| Formula | Symmetry | System | Functional | Remark | Result | observed |
|---|---|---|---|---|---|---|
| orthorhombic Sn2NiCu4Ag | Amm2 | -0.5% (100) biaxial strain | PBEsol | doubtful | energy relative to the unstrained cell 0.377 meV/atom | - |
| cubic AlRu2Nb | Fm-3m | - | PBEsol | - | volume 14.3 Å³ per atom | volume = 14.43 Å³/atom (diffraction) |
| monoclinic Zn5MgO6 | Cm | - | SevenNet-l3i5 (machine-learned potential) | - | shear modulus (Hill average) 40.29 GPa; Young's modulus (Hill average) 109.3 GPa; Poisson's ratio (Hill average) 0.357; longitudinal speed of sound in a polycrystal 6.021 km/s; transverse speed of sound in a polycrystal 2.839 km/s; elastic Debye temperature 411.2 K | - |
| rocksalt SnSe | - | - | AM05 | - | shear modulus (Hill average) 32.28 GPa; Young's modulus (Hill average) 80.86 GPa; elastic constant C11 143.1 GPa; elastic constant C12 10.16 GPa; elastic constant C44 18.98 GPa; Poisson's ratio (Hill average) 0.253 | SnSe (Pnma): Young's modulus = 26.4 GPa (ultrasonic pulse echo); SnSe (α, Pnma): shear modulus = 16 GPa, Poisson's ratio = 0.22 |
| Ba2FeAl2O6 | C2/m | - | PBE+U | - | volume 15.1 Å³ per atom | - |
| monoclinic KHS | P21/m | - | PBEsol+D3 | - | volume 21.7 Å³ per atom | - |
| monoclinic PtIrGeSi | Pm | +0.5% (010) biaxial strain | PBE | - | volume 15.7 Å³ per atom | - |
| tetragonal Hf2MgCaP4 | P4/mmm | - | PBEsol | - | density of states within about 0.2 eV of the Fermi level 0.252 states/eV per atom | - |
| Ti2W5 | Fmmm | +2% uniaxial strain along [100] | r²SCAN | - | density of states within about 0.2 eV of the Fermi level 0.800 states/eV per atom | - |
| SbP4TaO10 | Pc | -0.5% biaxial strain in the (010) plane | MACE-MPA-0 (machine-learned potential) | - | volume 15.2 Å³ per atom | - |
| cubic AgNb3 | Pm-3m | fixed Zr3Ag cell | PET-OMat-S (machine-learned potential) | - | lowest optical phonon at the zone centre (negative if imaginary) 52.23 cm⁻¹ | - |
| monoclinic Zr5HfN6 | C2/m | -0.75% (010) biaxial strain | PBEsol | - | volume 11.6 Å³ per atom | - |